{"formula": "cubic rubidium lead tribromide", "sg": "Pm-3m", "xc": "PBEsol", "formation energy [eV per atom]": -1.34}
{"formula": "cubic GeTe", "sg": "Fm-3m", "xc": "PBE", "volume [Å³ per atom]": 27.2, "lab value": "volume = 26.81 Å³/atom (diffraction)"}
{"formula": "Mo2N4WZr", "sg": "P2/m", "xc": "LDA (VWN)", "density of states within about 0.2 eV of the Fermi level [states/eV per atom]": 0.442}
{"formula": "BiFe2O6Ru", "sg": "R3", "xc": "PBEsol", "remark": "doubtful", "calculated band gap [eV]": 0.00}
{"formula": "BiI3 (bismuth iodide)", "case": "2D sheet", "xc": "PBE", "electron affinity [eV]": 4.03}
{"formula": "Cd2MgSSe2", "sg": "Imm2", "case": "-3.6% (001) biaxial strain, out-of-plane dimension fixed", "xc": "HSE03", "calculated smallest direct gap [eV]": 2.133}
{"formula": "HfZr3Se8", "sg": "Pmm2", "xc": "HSE06@PBE", "calculated smallest direct gap [eV]": 1.379}
{"formula": "Ga2InP3", "sg": "I-4m2", "case": "applied [100]–[001] shear of +6.75%", "xc": "MACE-MPA-0 (machine-learned potential)", "energy relative to the unstrained cell [meV/atom]": 15.09, "shear stress [GPa]": 3.144}
{"formula": "orthorhombic strontium zirconium oxide", "sg": "Pnma", "xc": "PBEsol", "remark": "doubtful", "hole mass (harmonic mean over directions) [m_e]": 3.267}
{"formula": "CoNi3Si4", "sg": "R3", "xc": "PBE", "density of states within about 0.2 eV of the Fermi level [states/eV per atom]": 0.269}
{"formula": "WMoS3Te", "sg": "P3m1", "case": "-4.5% biaxial strain in the (0001) plane, other dimensions held", "xc": "GW (G0W0@LDA)", "calculated band gap [eV]": 0.86}
{"formula": "As5GaIn5Sb", "sg": "P3m1", "xc": "MACE-MPA-0 (machine-learned potential)", "volume [Å³ per atom]": 29.7}
{"formula": "Ga2NP", "sg": "P-6m2", "xc": "rev-vdW-DF2", "volume [Å³ per atom]": 20.3}
{"formula": "Cr3GeNa3O8", "sg": "P2/m", "xc": "r2SCAN", "net magnetic moment [μB per atom]": 0.20}
{"formula": "Ni2PtSi4V", "sg": "Pm", "xc": "LDA", "remark": "doubtful: it includes the strain energy of another functional's geometry", "formation energy [eV per atom]": -0.36}
{"formula": "GeN4Si2", "sg": "Pm", "case": "+1% equibiaxial strain in (100)", "xc": "HSE06@PBE", "calculated smallest direct gap [eV]": 5.045}